First-principles data

With r²SCAN+rVV10, we obtain for tetragonal scheelite bismuth vanadate an E_f of -2.17 eV/atom. Calculations on elpasolite cesium sodium lanthanum chloride in Fm-3m with HSE06 hybrid DFT yield a theoretical band-gap energy of 6.52 eV. Calculations on aluminum vanadate in R32 with HSE06 hybrid DFT yield a theoretical direct gap Eg^dir of 4.34 eV. Calculations on the negatively charged NV center in diamond with three cap silicon atoms with VASP (PBE) yield a longitudinal zero-field splitting of 2555 MHz, a non-axial zero-field splitting parameter E of 1.16 MHz, a Fermi contact hyperfine coupling a of ¹³C at C1 of 81.8 MHz and a ¹³C dipolar hyperfine coupling b at C1 of 26.4 MHz. With r2SCAN meta-GGA, we obtain for Li2PdH6 in Fm-3m a magnetic moment of 0.00 μB per atom. With r2SCAN meta-GGA, we obtain for BeCuLaAs2 (01-11) in P3m1 a surface energy γ of 0.45 J/m^2. Calculations on lautite (CuAsS) with r²SCAN+rVV10 yield a magnetic moment of 0.00 μB per atom. With our DFT code (r²SCAN), we obtain for BP:Be ([Be] = 10^19 cm⁻³, growth temperature 1100 °C, anion share 0) (remark: in holes, at the solubility limit) a log10 of the doping limit in cm⁻³ of 19.37. Calculations on GaN: the GaN(10−10) surface with 2 Cl and 1 H added, structure 4b3977 with our DFT code (PBEsol) yield an E − E_start of 0.27 eV. With our DFT code (r²SCAN), we obtain for the 4H polytype of SiC containing 10^20.2 Al dopant atoms/cm³ after 2200 °C growth in a 10^−1 bar hydrogen ambient with anion share 1 followed by annealing at 1200 °C (remark: hydrogen from H2 or its compound with the anion, whichever gives it the lower chemical potential) a log10 of the hole concentration in cm⁻³ of 19.77, an acceptor energy level of 0.160 eV and a solute supersaturation Δμ of -0.480 eV. Calculations on Sn2Ni2UTh in P-4m2 with r2SCAN meta-GGA yield a theoretical density of 10.04 g/cm³, a formation energy ΔEcp relative to the most competing phases of -5 meV atom⁻¹ and an E_coh of 5.09 eV/atom. Calculations on Ga5Y4Ba in Cmcm with DFT (PBE) yield a magnetic moment of 0.00 μB per atom. With HSE06+D3, we obtain for vacancy-ordered double perovskite potassium hexachloropalladate(IV) an atomic volume of 24.5 Å3/atom. Experiment gives it a volume of 24.86 Å³/atom (diffraction). With r²SCAN+rVV10, we obtain for GaRh3La2 in R-3m a magnetic moment of 0.00 μB per atom. Calculations on RuErSi in Pnma with r2SCAN meta-GGA (remark: 4f moments left out) yield a magnetic moment of 0.00 μB per atom. In experiments on RuErSi (Pnma), the saturation moment per atom is 2.1 μB (orthorhombic, 3 K, magnetization). Calculations on NbHfC2 in P4/mmm with r2SCAN meta-GGA yield an E_f of -0.86 eV/atom.